DFT results

| Crystal | Symmetry | Case | Functional | Atomic volume [Å³ per atom] | experimental value |
|---|---|---|---|---|---|
| Zr7NbC4 | R3m | - | SevenNet-l3i5 (machine-learned potential) | 17.5 | - |
| Gd10Os3Ru3Zn4 | R3 | - | PBE+U | 22.8 | - |
| Pb2ZrSnO6 | Fm-3m | - | r²SCAN | 14.0 | - |
| tetragonal bilayer strontium ruthenate | - | +2% uniaxial strain along [100] | MACE-MPA-0 (machine-learned potential) | 13.6 | unstrained Sr3Ru2O7 (I4/mmm): volume 12.96 Å³/atom (diffraction) |